Crystal & Space group & Case & experiment & Theory & Remark & Result \\
\hline
GaAlSb2 & P21/m & - & - & DFT (LDA) & - & formation energy -0.03 eV/atom \\
tetragonal BiCu$_{2}$LiS$_{4}$ & I$\bar{4}$2m & -0.75% (001) biaxial strain & - & DFT (r2SCAN) & - & lowest optical phonon at the zone centre (negative if imaginary) 70.83 cm⁻¹ \\
tetragonal Ga$_{2}$V$_{2}$Y & I4/mmm & at 15 GPa & - & AM05 & - & density of states within about 0.2 eV of the Fermi level 0.897 states/eV per atom \\
rhombohedral HfBi$_{2}$CdO$_{6}$ & R3 & - & - & r2SCAN+D3(BJ)-ATM & - & lowest optical phonon at the zone centre (negative if imaginary) 74.92 cm⁻¹; mean electronic relative permittivity 5.378; long-wavelength refractive index (mean over directions) 2.319; birefringence (extraordinary less ordinary index) -0.094 \\
rhombohedral ScY$_{3}$O$_{6}$ & R$\bar{3}$ & uniaxial strain ε = +2% along [11$\bar{2}$0] & - & DFT (r2SCAN) & - & lowest optical phonon at the zone centre (negative if imaginary) 104.9 cm⁻¹; mean electronic relative permittivity 3.859; long-wavelength refractive index (mean over directions) 1.964 \\
rhombohedral CdBeSSe & R3m & - & - & PET-MAD-S 1.6 (machine-learned potential) & - & bulk modulus 61 GPa \\
Ga4NAs2Sb & I-42m & at 1.5 GPa & - & DFT (LDA) & - & volume 19.7 Å³/atom \\
rhombohedral AlNb$_{2}$N & R$\bar{3}$m & - & - & SevenNet-0 (machine-learned potential) & doubtful: it relaxed to a cell whose proportions differ from the given one's by over 8% & formation energy -0.77 eV/atom \\
monoclinic In$_{2}$ZnCu$_{2}$Se$_{4}$S & Cm & - & - & hybrid DFT (HSE06) & - & formation energy -0.65 eV/atom \\
tetragonal cesium oxide & P4$_{2}$/mnm & - & Cs2O (R-3m): volume = 33.10 Å³/atom (diffraction) & DFT (LDA) & - & volume 31.5 Å³/atom \\
NbPdGa & P63/mmc & - & - & optB86b-vdW & - & volume 15.6 Å³/atom \\
tetragonal Cu$_{2}$CaSiSe$_{4}$ & I$\bar{4}$2m & - & - & DFT-PBEsol & - & electron effective mass 0.15 m_e \\